Computed values

We ran DFT-r2SCAN on K4Mn3NiP4 (space group P-42m) and found that its mass per unit volume is 3.16 g/cm³, its energy relative to the most stable decomposition products is 69 meV atom⁻¹, its E_coh is 3.19 eV per atom and its density of states at the Fermi energy is 0.25 per eV per atom. When CdLi2SiS4 (space group Pna21, #33) is calculated with HSEsol, the enthalpy of formation is -1.09 eV per atom. When Mo2Sb3Se4 (space group P3, #143) (non-spin-polarized) is calculated with r²SCAN+rVV10, the enthalpy of formation is -0.44 eV per atom. We ran r²SCAN+rVV10 on TlOCl (space group Pmmn) and found that its mass per unit volume is 6.78 g/cm³, its energy relative to the most stable decomposition products is -1 meV atom⁻¹ and its E_coh is 3.06 eV per atom. When SrRh2 (space group P63/mmc) is calculated with DFT-r2SCAN, the atomic volume is 18.9 Å3/atom. We ran DFT-r2SCAN on CuBeP (space group F-43m) and found that its mass per unit volume is 4.55 g/cm³. We ran DFT-r2SCAN on ZrAsS (space group P4/nmm) and found that its atomic volume is 18.4 Å3/atom. We ran DFT-r2SCAN on MoSrTeO6 (space group P-421m, #113) and found that its atomic volume is 15.4 Å3/atom. We ran DFT-r2SCAN on a neutral rubidium-site vacancy in Rb2B11C (space group P4mm, #99) (rubidium-rich environment) and found that its defect formation enthalpy ΔH_f is 2.67 eV. When Ti5Hf7Sb4As2 (space group Amm2, #38) is calculated with DFT-r2SCAN, the enthalpy of formation is -0.69 eV per atom. We ran r²SCAN+rVV10 on BaO·2H2O (space group P4mm, #99) and found that its enthalpy of formation is -1.56 eV per atom. In experiments on Ba(OH)2(H2O) (phase not stated), the formation enthalpy is -298.4 kcal/mol, or -1.617 eV/atom (298 K). When Ti6Ru5As6 (space group Amm2) is calculated with r²SCAN+rVV10, the mass per unit volume is 7.95 g/cm³, the energy relative to the most stable decomposition products is 37 meV atom⁻¹, the E_coh is 5.59 eV per atom and the density of states at the Fermi energy is 0.64 per eV per atom. When InHf3H (space group Pm-3m, #221) is calculated with DFT-PBE, the net spin moment is 0.00 Bohr magnetons per atom. We ran DFT-r2SCAN on MoNaN2 (space group P63/mmc, #194) and found that its mass per unit volume is 5.58 g/cm³, its E_coh is 4.55 eV per atom and its density of states at the Fermi energy is 0.49 per eV per atom. We ran DFT-HSE06 on LaI2Br (space group P-1, #2) and found that its computed band-gap energy is 3.52 eV. When NbV(BO3)2 (space group P-1) is calculated with r²SCAN+U, the net spin moment is 0.00 Bohr magnetons per atom. When CuFe(CO3)2 (space group P-1) is calculated with r²SCANh, the net spin moment is 0.00 Bohr magnetons per atom. When AlNa3P2 (space group Ibam, #72) is calculated with LAK, the atomic volume is 22.1 Å3/atom. In the lab, it shows a volume of 22.63 Å³/atom (diffraction). When K3Sc4NbO10 (space group P1) is calculated with r²SCAN+rVV10, the atomic volume is 14.9 Å3/atom. We ran r²SCAN+rVV10 on silver indium selenide (space group Ibam, #72) and found that its mass per unit volume is 6.45 g/cm³ and its E_coh is 3.21 eV per atom. In experiments on AgInSe2 (I-42d), the cohesive energy is 3.122 eV per atom (mass spectrometry). In experiments on AgInSe2 (chalcopyrite, I-42d), the density is 5.82 g/cm³ (298 K). When AuAgY2 (space group Fm-3m, #225) is calculated with DFT-r2SCAN, the atomic volume is 23.3 Å3/atom. We ran DFT-PBE on CuB3S4 (space group P21/m, #11) and found that its mass per unit volume is 3.12 g/cm³, its energy relative to the most stable decomposition products is 158 meV atom⁻¹ and its E_coh is 4.53 eV per atom. When Hf2GeO6 (space group C2/c) is calculated with DFT-PBE, the atomic volume is 11.2 Å3/atom. We ran r²SCAN+rVV10 on In3SeBr7 (space group P3m1, #156) and found that its mass per unit volume is 4.99 g/cm³, its energy relative to the most stable decomposition products is 14 meV atom⁻¹ and its E_coh is 2.86 eV per atom. When Ca2CdAsP (space group Cmc21) (gap: HSE06, wavelength: 589, thickness: 500) is calculated with r²SCAN with independent particles and HSE06's gap, where absorption reaches 1 per μm, the photon energy at which the absorption coefficient reaches 1 μm⁻¹ is 2.00 eV. When titanium dioxide (space group I4/mmm, #139) is calculated with DFT-HSE06, the computed direct band gap is 4.97 eV. In experiments on TiO2 (anatase, I41/amd), the smallest direct gap is 3.98 eV (experiment quoted from earlier work). When Cu2VO4 (space group I41/amd) is calculated with DFT-r2SCAN, the maximum local magnetic moment is 0.41 Bohr magnetons, the net magnetization is 0.15 T, the absolute spin polarisation at the Fermi level is 100 % and the ferromagnetic stabilization energy relative to the lowest competing magnetic order is 7 meV per magnetic atom. When AuRbTe (space group Pmma, #51) is calculated with DFT-r2SCAN, the enthalpy of formation is -0.78 eV per atom. We ran DFT-r2SCAN on Mo4K2O11 (space group R-3c, #167) and found that its mass per unit volume is 5.19 g/cm³, its energy relative to the most stable decomposition products is 102 meV atom⁻¹, its E_coh is 5.36 eV per atom and its density of states at the Fermi energy is 0.22 per eV per atom. When Mn2LiGeO6 (space group P-1, #2) (element: Li) is calculated with r²SCAN+U, the computed E_g of the Li-free host is 1.71 eV. When V2CH (space group P-3m1, #164) is calculated with DFT-r2SCAN, the bulk modulus B_0 is 243 GPa. When Hf6Sc2Y (space group C2/m, #12) (non-spin-polarized) is calculated with DFT-r2SCAN, the enthalpy of formation is 0.06 eV per atom.